First-principles data

Compound	Space group	System	Theory	Remark	Result	experimental value
tetragonal Mg1 Ni1 Si1 (100) surface	#129	7.7 Å film	hybrid DFT (HSE06)	-	D(E) averaged from about 0.2 eV below to about 0.2 eV above E_F 0.301 states/eV per atom	-
β-HCoO2	-	-	DFT (r2SCAN)	-	enthalpy of formation -1.2 eV atom⁻¹	-
tetragonal Br4 Cs1 In1 K2	#139	-	r2SCAN-L	doubtful: the cell and its end members may not have kept one structure	mixing enthalpy with respect to I4/mmm K3InBr4 and I4/mmm Cs3InBr4 19.88 meV per atom	-
In5SnAs3Te	P1	-	PET-OMat-S (machine-learned potential)	-	atomic volume 33 Å³/atom	-
Sn3Se4	C2/m	(110) surface, 11.5 Å film	DFT (r2SCAN)	-	VBM depth below vacuum 5.0 eV	-
trigonal As1 Cl1 Se1	#156	-	DFT (LDA)	-	computed energy band gap 1.0 eV	-
monoclinic K1 Na1 Se2 Zn1 (001) surface	#15	5.4 Å film	DFT-PBEsol	-	E_vac − E_CBM 2.6 eV	-
orthorhombic Ba2 O7 Sb2	#63	-	MACE-MPA-0 (machine-learned potential)	-	K_0 103 GPa	-
tetragonal Ge1 Hf4 Si1 (100) surface	#97	9.8 Å film	v2-sregTM	-	D(E) averaged from about 0.2 eV below to about 0.2 eV above E_F 0.696 states/eV per atom	-
orthorhombic Pt1 Si2 Ti1	#31	-	hybrid DFT (HSE06)	doubtful: it includes the strain energy of another functional's geometry	enthalpy of formation -0.6 eV atom⁻¹	-
monoclinic Ir1 K1 Te2	#12	-	hybrid DFT (HSE06)	-	computed energy band gap 1.5 eV	-
Mn3Ge2	R-3m	-	PBEsol+DMFT	-	highest long-lived on-site d-electron moment in the paramagnetic (PM) phase 1.196 μB; highest instantaneous on-site magnetic moment of the d electrons 2.252 μB; m*/m_band 2.804	-
cubic perovskite BaFeO3	-	-	DFT-PBEsol	-	atomic volume 12 Å³/atom	BaFeO3 (R3m): volume = 13.08 Å³/atom (293 K, diffraction)
orthorhombic Mo1 Se2 Te2 W1	#25	neutral Te vacancy defect (Vac_Te) (next to 3 Mo), 24-atom cell, from the pure elements	SevenNet-0 (machine-learned potential)	doubtful: it includes the strain energy of another functional's geometry	defect formation enthalpy ΔH_f 2.1 eV	-
trigonal In2 N3 Sc1 (10-10) surface	#164	8.5 Å film	DFT (LDA)	-	E_vac − E_F 5.4 eV	-
hexagonal Pt3 Sr2 Zn6 (10-10) surface	#189	13.3 Å film	DFT-PBEsol	-	specific surface energy 1.0 J m⁻²	-